First-principles data

When CoNiIn2 (P4/mmm) is calculated with HSE06 (remark: doubtful: the cell isn't fully relaxed), the computed band-gap energy is 0.00 eV.

In experiments on BN (hexagonal, P63/mmc), the band gap is 5.95 eV (single crystal, direct). We ran TASK on w-BN and found that its computed band-gap energy is 6.27 eV.

In experiments on unstrained SrCl2 (Fm-3m), the band gap is 7.5 eV. We ran rVV10 on cubic SrCl2 (ε_[110] = -1.6%, uniaxial) and found that its computed band-gap energy is 4.89 eV.

We ran r2SCAN+rVV10 on Na3H2At (I4/mmm) (-1% biaxial strain in the (001) plane) and found that its computed band-gap energy is 3.81 eV.

When RbGeSbBr6 (P312) (ε_[0001] = +1%, uniaxial) is calculated with DD-PBE0, the computed band-gap energy is 4.22 eV.

In experiments on RuGe (P213), the band gap is 0.15 eV (B20 cubic, ceramic, electrical resistivity). We ran HISS on B20 RuGe and found that its computed band-gap energy is 0.84 eV.

When Ba3HfSnPbO9 (P3m1) is calculated with HSE06, the computed band-gap energy is 3.00 eV.

Measurements on unstrained Ba3V2O8 (R-3m) find a band gap of 3.8 eV (powder, diffuse reflectance). We ran PBE0 on Ba3V2O8 (R-3m) (ε_[1-100] = -1.5%, uniaxial) and found that its computed band-gap energy is 6.14 eV.